First-principles data

Crystal  Symmetry  Case  lab value  Theory  Remark  Result
TiRu5Al4  No. 123  point defect V_Ru[0] (site 1 of 3), 40-site supercell  -  r²SCAN+SOC  doubtful  electronic density of states near the Fermi level (within about 0.4 eV) 0.591 states/eV per atom
In3AlSb4  No. 156  (11-20) slab, 6.8-Å-thick slab  -  DFT (PBEsol)  -  E_surf 0.43 J m-2
Co3PtPd2  -  slab cut parallel to the (100) plane, around 11 Å in thickness, indices relative to the ordered structure's axes  -  r2SCAN meta-GGA  -  work function φ 4.67 eV
Ti3CS  No. 63  -  -  r2SCAN meta-GGA  -  unit cell dimension a 3.180 angstrom; cell parameter along the b axis 10.31 angstrom; c lattice constant 7.874 angstrom
Rb4KF5  No. 139  (100) slab, 7.9-Å-thick slab  -  HISS+SOC  -  calculated energy gap 7.00 eV
HfSnTe4  No. 36  point defect Sb_Te (site 4 of 4), site fraction 1/24  -  rVV10  -  ΔE_sub 0.67 eV
MgGaAs  C2  -  -  DFT (PBEsol)  -  volume 22.2 Å^3/atom
Sr3NBi  Pm-3m  -  optical gap 0.89 eV (at an unstated temperature, by diffuse reflectance, on a powder)  r²SCAN+D3(BJ)-ATM  -  calculated largest eigenvalue gap in the neighborhood of the Fermi level 0.573 eV; calculated energy of the lowest unoccupied state relative to the highest occupied state 0.573 eV
Ba2PdAg3Sb4  No. 115  point defect Pb_Ag (4-fold site), site fraction 1/12  -  r²SCAN+SOC  -  electronic density of states near the Fermi level (within about 0.4 eV) 0.419 states/eV per atom
Sb4S2SeTe3  No. 8  ultrathin sheet, 1 ML  -  GAM  doubtful: it includes the strain energy of another functional's geometry  enthalpy of formation -0.01 eV/atom
NiCu3Al2  No. 156  -  -  HSE06 hybrid DFT  -  electronic density of states near the Fermi level (within about 0.4 eV) 0.329 states/eV per atom
La2AuAl7  No. 99  -  -  HSE06 hybrid DFT  -  electronic density of states near the Fermi level (within about 0.4 eV) 0.302 states/eV per atom
Co2HfSi2  No. 139  point defect Mg_Co, site fraction 1/10  -  HSE06 hybrid DFT  -  electronic density of states near the Fermi level (within about 0.4 eV) 0.310 states/eV per atom
Nb2Ni  No. 140  -  -  mBEEF  -  electronic density of states near the Fermi level (within about 0.4 eV) 1.026 states/eV per atom
filled skutterudite ThPt4Ge12  -  point defect V_Ge[0], 34-site supercell  -  r2SCAN meta-GGA  -  mean radial shift ⟨Δr⟩ of the defect's first neighbours (negative if inward) 0.143 angstrom; largest host-atom relaxation distance 0.254 angstrom
NiCd3  Pm-3m  (111) surface, 9.5 Å film  -  r2SCAN meta-GGA  doubtful  electronic density of states near the Fermi level (within about 0.2 eV) 0.594 states/eV per atom